Simulation summary

Q: What does PBEsol give for α-W?
A: The average volume per atom is 15.7 Å3/atom.
Measurements on W (Im-3m) find a volume of 15.85 Å³/atom (diffraction).